DFT results

Ni₂AlIn₅ (P2/m) by PET-OMat-S (machine-learned potential) (remark: doubtful: the cell and its end members may not have kept one structure) → alloy formation enthalpy from the R-3m parent compounds NiAl₃ and NiIn₃ 98.03 meV/atom
YSbI₆ (R3), free-standing 2D crystal, 1-layer slab by HSE06@PBE → electron affinity (EA) 3.18 eV
TaZrN, (100)-oriented film, roughly 8 Å in thickness, outermost Zr sites occupied by Hf by DFT (PBEsol) → ⟨dNN⟩ 2.115 Å, out-of-plane distance between the outermost atoms 6.155 Å, minimum distance d_min from a substitution site to any atom in the rest of the slab 2.065 Å
ZnCdO₂(110) slab (P4/mmm), film thickness 4.6 Å by r2SCAN meta-GGA → γ_surf 0.65 J m-2
zinc-blende GaBi(110) slab, film thickness 6.7 Å by r2SCAN+rVV10 → density of electronic states g(E) within roughly 0.2 eV on either side of the Fermi level 0.125 states/eV per atom
Ba₂CaB₂O₆(100) slab (C2/m), film thickness 4.2 Å by AM05 (remark: doubtful: it includes the strain energy of another functional's geometry) → γ_surf 1.02 J m-2
rutile MgF₂(001) slab, film thickness 4.5 Å by r2SCAN meta-GGA → E_vac − E_VBM 7.93 eV
SbVSe4 (P2/m), sheet, 1 layer by optB86b-vdW → electron work function 5.48 eV
Ti₂WNiSi₄ (Pm) by DFT (PBEsol) → density of electronic states g(E) within roughly 0.4 eV on either side of the Fermi level 0.428 states/eV per atom
SnGeSe₂ (Pmc2₁) by DFT-LDA → calculated lowest direct band-gap energy E_dir 0.824 eV
wurtzite CdS(11-20) slab (P6₃mc), film thickness 6.3 Å by SevenNet-l3i5+D3(BJ) (machine-learned potential) → γ_surf 0.52 J m-2
NiGe, (001)-oriented film, roughly 9 Å in thickness, outermost Ge sites occupied by Si by DFT (PBE) → electron work function 4.36 eV
ZrGe(100) slab (Pnma), film thickness 14.2 Å by SevenNet-0 (machine-learned potential) → γ_surf 1.78 J m-2
NbSF₂ (P4/mmm) by DFT (PBEsol) → length of lattice vector a 4.052 Å, unit-cell edge length c 4.677 Å
CrB-type CaSi(001) slab, film thickness 3.9 Å by DFT (PBE) → electron work function 2.81 eV
ZnSnN₂(11-20) slab (P-6m2), film thickness 7.3 Å by PBE+D3 → electron work function 4.39 eV; vs experiment: ZnSnN2 (Pna21): work function 4.04 eV (film, (001) face, UPS)
bcc Mo(001) slab, film thickness 7.9 Å by spline MEAM (force field) → γ_surf 2.89 J m-2; vs experiment: Mo (Im-3m): mean surface energy 1.96 J/m² (solid-vapor, at the melting point)
B₂PN (P-4m2), O_P defect, 1/8 substitution by DFT (PBEsol) → net spin magnetization integrated over the cell 0.978 μB, largest single-site spin moment (m_max) 0.069 μB
TlSe(101) slab (I4/mcm), film thickness 10.3 Å by DFT-LDA → γ_surf 0.44 J m-2
brookite TiO₂(010) slab, film thickness 4.6 Å by MACE-MPA-0 (machine-learned potential) → γ_surf 0.56 J m-2; vs experiment: TiO2 (brookite, Pbca): mean surface energy 1 J/m² (calorimetry)
FePtNi₂(110) slab (Imma), film thickness 8.5 Å by DFT (PBEsol) → electron work function 5.28 eV
Sn₄GeS₃Te₂(010) slab (R3m), film thickness 8.3 Å by DFT (PBEsol) → E_vac − E_VBM 4.62 eV
NiAs-type NiTe(10-10) slab (P6₃/mmc), film thickness 3.4 Å by DFT (PBEsol) → ⟨dNN⟩ 2.576 Å, slab thickness between the outermost nuclei 1.969 Å
Ca₂AgGe(010) slab (Amm2), film thickness 3.9 Å by DFT (PBEsol) → electron work function 2.38 eV
In₅P₂As₃ (R3m) by PET-MAD-S 1.6+D3(BJ) (machine-learned potential) → lowest optical-branch frequency at the BZ center (negative for an imaginary mode) 31.77 cm^-1
Cd5HgS3Te3 (P3m1) by DFT (PBE) → calculated ε(lowest unoccupied) − ε(highest occupied) 0.000 eV
SrAlSnH (P3m1), P_Sn defect, 1/9 substitution by DFT (PBEsol) (remark: doubtful) → substitutional energy -0.37 eV
In₅GaSb₃As₃ (Cm) by DFT (PBEsol) → alloy formation enthalpy from the Cm parent compounds In₅GaAs₆ and In₅GaSb₆ 14.74 meV/atom
fcc Cu by r2SCAN meta-GGA → bulk modulus B 163 GPa; vs experiment: bulk modulus 138 GPa (fcc)
orthorhombic tridymite (SiO2) (C2221), (110) surface, 13.2 Å film by SCAN (remark: doubtful: it includes the strain energy of another functional's geometry) → γ_surf 1.97 J m-2; vs experiment: SiO2 (phase not stated): mean surface energy 0.307 J/m² (silica)
ZrNCl (R-3m), free-standing 2D crystal, 2L by rev-vdW-DF2 → energy of cleavage 0.24 J m-2
LaLuO3 (Pnma), (001) surface, 8.7 Å film by DFT (PBE) → ⟨dNN⟩ 2.206 Å, slab thickness between the outermost nuclei 7.462 Å, shortest interatomic contact 2.098 Å